Computed values

LaPt4Zn (F-43m), copper replacing platinum, 1 out of 16 / r²SCAN / density of states within about 0.4 eV of the Fermi energy 0.359 states/eV per atom
Zr2AgS4 (I41/amd) / PBEsol / density of states within about 0.4 eV of the Fermi energy 0.388 states/eV per atom
PtAu2Cu4 (I4/mmm), neutral Cu interstitial, 28-atom cell / r2SCAN+SOC / density of states within about 0.4 eV of the Fermi energy 0.317 states/eV per atom
LaAuZn2In (I-4m2), magnesium replacing indium, 1 out of 5 / r²SCAN / density of states within about 0.4 eV of the Fermi energy 0.617 states/eV per atom
LaZnAl (Pnma) / vdW-DF3-opt1 / density of states within about 0.4 eV of the Fermi energy 0.591 states/eV per atom
Sc6Ge2PS3 (P-1), chlorine replacing sulfur (site 2 of 2), 1 out of 9 / HSE06 / density of states within about 0.4 eV of the Fermi energy 0.214 states/eV per atom
Ta3NbV2C3 (Cm), neutral Ta vacancy (site 3 of 3), 27-atom cell / rev-vdW-DF2 / density of states within about 0.4 eV of the Fermi energy 0.562 states/eV per atom
MnP-type tungsten monophosphide (Pnma) / r²SCAN / density of states within about 0.4 eV of the Fermi energy 0.425 states/eV per atom
La2PdAu3Ge4 (P4mm), Ag substituting for Au (5-fold site), 1 in 12 / PBEsol / density of states within about 0.4 eV of the Fermi energy 0.388 states/eV per atom
ScCo4Au (F-43m), zinc replacing gold, 1 out of 4 / r²SCAN / density of states within about 0.4 eV of the Fermi energy 0.886 states/eV per atom / spin polarisation in the vicinity of the Fermi level -59.94 % / total magnetization of the cell 24.42 μB / maximum local spin moment 1.760 μB
iron monoboride (Cmcm) / LDA / density of states within about 0.4 eV of the Fermi energy 0.792 states/eV per atom / spin polarisation in the vicinity of the Fermi level -48.19 % / maximum local spin moment 1.438 μB; vs experimental value: FeB (Pnma): ordered moment = 1.1 μB (for Fe, 4 K, magnetisation)
CaAl4 (I4/mmm), lanthanum replacing calcium, 1 out of 9 / r²SCAN / density of states within about 0.4 eV of the Fermi energy 0.321 states/eV per atom
Ti4MoCo3 (P4/mmm) / r2SCAN+rVV10 / density of states within about 0.4 eV of the Fermi energy 0.945 states/eV per atom
TiSn3NbS10 (P3m1) / HSE06+D3(BJ) / density of states within about 0.4 eV of the Fermi energy 0.169 states/eV per atom
Ta3WSe8, neutral Se vacancy (site 3 of 4) in a sheet, 36-atom cell / PBEsol / density of states within about 0.4 eV of the Fermi energy 0.499 states/eV per atom
PtAl5 (I4/mcm) / SCAN / density of states within about 0.4 eV of the Fermi energy 0.226 states/eV per atom
YPd3AuB (P-31m), neutral palladium-on-yttrium antisite (18-fold site), 36-atom simulation cell / HSE06 / density of states within about 0.4 eV of the Fermi energy 0.282 states/eV per atom
Sc4Au2HgAl (C2/m) / HSE06 / density of states within about 0.4 eV of the Fermi energy 0.509 states/eV per atom
La2Ni3MnGe4 (P-4m2), aluminum replacing germanium (site 1 of 3), 1 out of 16 / PBEsol / density of states within about 0.4 eV of the Fermi energy 0.634 states/eV per atom / spin polarisation in the vicinity of the Fermi level 4.41 % / total magnetization of the cell 10.59 μB / maximum local spin moment 2.841 μB
CaPdCuZn (R3m), Sr substituting for Ca, 1 in 8 / HSE06 / density of states within about 0.4 eV of the Fermi energy 0.342 states/eV per atom
Al3B2N4P (Imm2) / r²SCAN / density of states within about 0.4 eV of the Fermi energy 0.084 states/eV per atom / enthalpy of mixing ΔH_mix from the Imm2 end members B5N4P and Al5N4P 158.4 meV atom⁻¹
C15 CePt2, nickel replacing platinum, 1 out of 16 / MVS / density of states within about 0.4 eV of the Fermi energy 0.973 states/eV per atom / spin polarisation in the vicinity of the Fermi level 46.23 % / total magnetization of the cell 7.659 μB / maximum local spin moment 1.088 μB
W2B3 (Imm2) / HSE06 / density of states within about 0.4 eV of the Fermi energy 0.223 states/eV per atom
Hg3CdS2Te2 (Cm) / PBEsol / density of states within about 0.4 eV of the Fermi energy 0.095 states/eV per atom